First-principles data

Crystal  Symmetry  System  Method  Remark  Volume [Å3/atom]  experiment
InGaTe  P3m1, trigonal  -2% [0001] uniaxial strain  HSE06 hybrid DFT  -  28.4  -
PbBe3TeSSe2  Cm  -  DFT (PBEsol)  -  21.1  -
Al5Si  Cmmm, orthorhombic  -  DFT (PBEsol)  -  15.8  -
V2Nb2MoWP6  R3  -  OFR2  -  14.5  -
AlTe  Fm-3m, cubic  -  AM05  -  24.6  -
F  R-3m, rhombohedral  at 1 gigapascals  DFT-LDA  doubtful: the pseudopotential, basis or grid may have caused an error  10.7  -
Ti4IrAg  P4/mmm, tetragonal  -  DFT-LDA  -  15.4  -
ScCu2Ga  P4/mmm, tetragonal  -  PET-OMAD-S (machine-learned potential)  -  14.9  ScCu2Ga (Fm-3m): volume 14.59 Å³/atom (diffraction)
Au2AgAl  P4/mmm, tetragonal  -  r2SCAN meta-GGA  -  16.7  -
Ni2In3  P-3m1, trigonal  -1.6% [11-20] uniaxial strain  DFT-LDA  -  16.8  unstrained Ni2In3 (P-3m1): volume 17.65 Å³/atom (diffraction)
Y2Rh2In  Immm, orthorhombic  -  r2SCAN+rVV10  -  21.0  -
Ba3Lu4O9  R32, rhombohedral  (0001) plane strained biaxially by -2%  DFT (PBEsol)  -  15.4  unstrained Ba3Lu4O9 (R3): volume 16.24 Å³/atom (diffraction)
CuAu5  Cmmm, orthorhombic  -  PET-OMat-S (machine-learned potential)  -  17.0  -
GaSn3C3N  Pm  -  DFT (PBEsol)  -  14.8  -
SrPdF6  Fm-3m, cubic  -  DFT (PBEsol)  -  19.7  -
MnCo3Ga4  P4/mmm, tetragonal  +1% [001] uniaxial strain  HISS  -  13.4  -